Computed values

## Ag$_2$In$_2$TeSe$_3$ [Fmm2, No. 42]
DFT-PBEsol results
computed band gap: 0.00 eV

## Cs2PbF6 [Fm-3m], on the lattice of Cs2GeF6
LAK results
computed band gap: 4.35 eV

## Hf3ZrSe8 [C2/m], -1% biaxial strain in the (100) plane
r²SCAN+rVV10 results
computed band gap: 0.58 eV

## Gd2GaAlO6 [R-3]
DFT-PBE results
computed band gap: 3.02 eV

## ordered Si$_{0.5}$Ge$_{0.5}$ [Cm, No. 8]
DFT-HSE06 results
computed band gap: 1.01 eV
experimental value: Si0.5Ge0.5 (alloy, amorphous): optical gap = 1.43 eV (film, hydrogenated a-Si,Ge:H, about 50 at.% Ge, magnetron sputtered, Tauc plot)

## magnesium zinc aluminum oxide MgZnAl$_4$O$_8$ [F-43m, No. 216], -2% axial strain in the [001] direction
DFT-PBE results
computed band gap: 4.32 eV

## lanthanum titanium oxide La$_2$Ti$_2$O$_7$ [Fd-3m, No. 227], keeping the La$_2$Zr$_2$O$_7$ lattice
DFT-PBEsol results
computed band gap: 2.62 eV
experimental value: unstrained La2Ti2O7 (P21): optical gap = 4.0 eV

## B1 InN
DFT-r2SCAN results
computed band gap: 0.43 eV
experimental value: InN (phase not stated): band gap = 0.7 eV (typical value)

## ZrTi$_3$Si$_3$Ge [Pm, No. 6], +2.4% equibiaxial strain in (001), other strain components zero
DFT (LDA) results
computed band gap: 0.00 eV

## PtIr$_3$GeSi$_3$ [Pm, No. 6], +2.4% axial strain in the [010] direction
DFT-PBEsol results
computed band gap: 0.00 eV

## ruthenium nickel silicide RuNiSi$_2$ [P2$_1$, No. 4], -0.8% (100) biaxial strain
HSE03 results
computed band gap: 0.00 eV

## geikielite (MgTiO3) [R-3]
DFT-HSE06 results
computed band gap: 5.30 eV
experimental value: band gap = 3.7 eV (geikielite)

## sodium tantalum niobium oxide Na$_2$TaNbO$_6$ [P4/mmm, No. 123], +3.6% axial strain in the [110] direction
HSE06@PBE results
computed band gap: 3.52 eV

## copper selenide CuSe [Fm-3m, No. 225]
vdW-DF-cx results
computed band gap: 0.00 eV

## WCrS$_2$Se$_2$ [P3m1, No. 156], strained +2.25% in shear between [11-20] and [0001]
GW (G₀W₀@PBEsol) results
computed band gap: 0.76 eV

## Sr$_5$Ge$_3$H [I4/mcm, No. 140], keeping the Ca$_5$Ge$_3$H lattice
PBE+D3(BJ) results
computed band gap: 0.00 eV

## rock salt PbS, +1.5% (001) biaxial strain
GW (G₀W₀@PBE) results
computed band gap: 0.89 eV
experimental value: unstrained PbS (Fm-3m): band gap = 0.41 eV (bulk)

## cubic perovskite KNbO$_3$, +2.25% equibiaxial strain in (001), other strain components zero
AM05 results
computed band gap: 1.40 eV

## ordered PbS$_{0.5}$Se$_{0.5}$ [R-3m, No. 166], +1.5% equibiaxial strain in (0001), other strain components zero
PW91 results
computed band gap: 0.48 eV
experimental value: unstrained PbS0.5Se0.5 (alloy, Fm-3m): band gap = 0.33 eV (300 K)

## FeOCl-type TiNBr, -0.75% (001) biaxial strain
PBE+D3(BJ) results
computed band gap: 0.62 eV

## AlB$_3$N$_4$ [Pmm2, No. 25], under 1 GPa
GFN1-xTB (tight binding) results
computed band gap: 0.56 eV

## Mn-Ni-In-Ga compound Mn$_2$Ni$_4$InGa [R-3m, No. 166], -2.4% axial strain in the [1-100] direction
DFT-r2SCAN results
computed band gap: 0.00 eV

## rutile GeO$_2$, under 4.5 GPa
HSE03 results
computed band gap: 3.01 eV
experimental value: GeO2 (rutile, P42/mnm) at ambient pressure: band gap = 4.68 eV

## lithium iodide LiI [Fm-3m, No. 225], under 1 GPa
DFT-HSE06 results
computed band gap: 5.25 eV
experimental value: LiI (Fm-3m) at ambient pressure: band gap = 6.4 eV

## barium aluminum tin oxide BaAl$_2$SnO$_6$ [R32, No. 155]
RPBE results
computed band gap: 0.39 eV

## BaFCl [P4/nmm, No. 129]
HSE06@PBE results
computed band gap: 6.78 eV

## zinc blende CdTe [F-43m, No. 216], +3.6% axial strain in the [001] direction
AM05 results
computed band gap: 0.60 eV
experimental value: unstrained CdTe (F-43m): band gap = 1.5 eV (bulk)

## Pb$_3$S$_2$Se [P-3m1, No. 164]
DFT-PBE results
computed band gap: 0.23 eV

## Al$_3$Ga$_2$P$_3$Sb$_2$ [R3m, No. 160]
DFT-PBE results
computed band gap: 0.00 eV

## yttrium tantalum oxide YTaO$_4$ [P-4m2, No. 115]
DFT-PBE results
computed band gap: 2.44 eV
experimental value: YTaO4 (phase not stated): optical gap = 5.1 eV (undoped, absorption and luminescence spectra)

## zincite (ZnO), +1.5% (0001) biaxial strain
PW91 results
computed band gap: 0.97 eV
experimental value: unstrained ZnO (P63mc): band gap = 3.2 eV (300 K)

## AlGaAs2 [P-4m2], +1.6% biaxial strain in the (001) plane
HSE06@PBE results
computed band gap: 1.62 eV